At the HSE06@PBE level, gallium bismuth oxide (GaBiO$_3$) in R-3c shows a theoretical band gap of 3.59 eV.
According to PBE, intermetallic PdNi$_2$ in P6$_3$/mmc has a net magnetic moment of 0.56 μB per atom.
According to PBEsol, thallium lead iodide (TlPbI$_3$) in Pm-3m has a formation energy of -0.63 eV per atom.
At the r²SCAN level, MgHg3O4 in P3m1 shows a theoretical band gap of 0.00 eV.
According to mBJ, B2S2Te in I41md (at 3 GPa) has a hole mass (harmonic mean over directions) of 0.911 m_e.
At the PBE level, K2TaNbO6 in Pm (-4.5% biaxial strain in the (001) plane) shows a mean electron effective mass of 0.42 electron masses.
At the PBEsol level, Zr2VRu3Si3 in Amm2 (-4.5% uniaxial strain along [100]) shows a density of states within about 0.2 eV of the Fermi level of 0.803 states/eV per atom, a spin polarisation near the Fermi level of 3.30 %, an energy relative to the unstrained cell of 14.43 meV/atom and a uniaxial stress, positive in tension of -6.385 GPa.
At the PBE level, intermetallic Fe$_9$Pt$_2$Pd in P4/mmm (+1.5% biaxial strain in the (100) plane) shows a lattice constant c of 11.53 Å, a density of 10.62 g/cm³, a mean distance to the nearest neighbour of 2.605 Å, a shortest distance from Fe to its first shell of neighbours of 2.605 Å, a longest distance from Fe to its first shell of neighbours of 2.692 Å and a strain normal to the (100) plane of -2.844 %.
According to HSE06@PBE, CaCdBr4 in P2/m (+3% uniaxial strain along [001], other dimensions held) has a theoretical smallest direct gap of 4.066 eV.
At the PBEsol level, Ti$_2$N$_2$S in Cmc2$_1$ shows a density of 2.931 g/cm³, a mean distance to the nearest neighbour of 1.969 Å, a lattice constant a of 11.29 Å, a lattice constant b of 5.902 Å, a lattice constant c of 5.298 Å and a mean distance from the S site to its 2 nearest neighbours of 2.280 Å.
At the PBE level, ordered In$_{0.75}$Al$_{0.25}$As in R3m (-0.75% biaxial strain in the (0001) plane) shows a volume of 27.7 Å³ per atom.
According to r²SCAN, hafnium titanium vanadium oxide (HfTiV$_2$O$_8$) in C222 (remark: doubtful) has a density of states within about 0.4 eV of the Fermi level of 0.406 states/eV per atom and a spin polarisation near the Fermi level of 99.46 %.
At the LDA level, a two-dimensional crystal of zinc tin sulfide (ZnSnS$_2$) (remark: doubtful) shows an ionization potential of 5.81 eV.
At the PBE level, intermetallic Au$_3$Ag$_2$In$_2$Sn$_2$ in Imm2 (-1.5% biaxial strain in the (100) plane) shows a lattice constant a of 4.684 Å, a lattice constant b of 4.615 Å, a lattice constant c of 19.55 Å, a density of 10.01 g/cm³, a mean distance to the nearest neighbour of 2.810 Å and a shortest distance from Au to its first shell of neighbours of 2.796 Å.
According to non-SCC DFTB (tight binding), SiO$_2$ in P6$_2$22 (-1% uniaxial strain along [0001]) has a volume of 13.0 Å³ per atom. Experiment gives unstrained SiO2 (P6222) a volume of 13.23 Å³/atom (diffraction).
At the HSE06@PBE level, barium calcium tungsten oxide (Ba$_2$CaWO$_6$) in I4/m (-4.5% biaxial strain in the (110) plane) shows a theoretical smallest direct gap of 4.858 eV. Experiment gives unstrained Ba2CaWO6 (I4/m) an optical gap of 3.6 eV (at room temperature, from the onset of optical absorption).
According to PBEsol, CoNiSi4 in P4/mmm has a lowest optical phonon at the zone centre (negative if imaginary) of 184.8 cm⁻¹.
According to PBE, cobalt nickel silicide (Co$_3$Ni$_2$Si$_{10}$) in Immm (+1.2% shear strain between [001] and [100]) has a mean distance to the nearest neighbour of 2.315 Å, a shortest distance from Co to its first shell of neighbours of 2.308 Å and a longest distance from Co to its first shell of neighbours of 2.323 Å.
According to MACE-MPA-0 (machine-learned potential), barium samarium protactinium oxide (Ba$_2$SmPaO$_6$) in Fm-3m has a lowest optical phonon at the zone centre (negative if imaginary) of -152.4 cm⁻¹.
According to PET-OMat-S (machine-learned potential), tetragonal Nb$_4$N$_3$ (+0.75% biaxial strain in the (110) plane) has an energy relative to the unstrained cell of 2.015 meV/atom and a mean in-plane stress, positive in tension of 3.366 GPa.
According to WC, WC-type WN has a density of states within about 0.2 eV of the Fermi level of 0.519 states/eV per atom and a mean Fermi velocity of 6.983 10⁵ m/s.
According to vdW-DF-cx, strontium hafnium titanium oxide (Sr$_2$HfTiO$_6$) in Amm2 (-0.75% biaxial strain in the (001) plane) has a mean electron effective mass of 1.76 electron masses.
According to optB88-vdW, Ta$_2$Nb$_2$AsP$_3$ in Cm (-1.2% biaxial strain in the (010) plane) has a volume of 16.4 Å³ per atom.
At the HSE06 level, a two-dimensional crystal of ordered Ta$_{0.5}$Nb$_{0.5}$S$_2$ shows a theoretical band gap of 0.00 eV.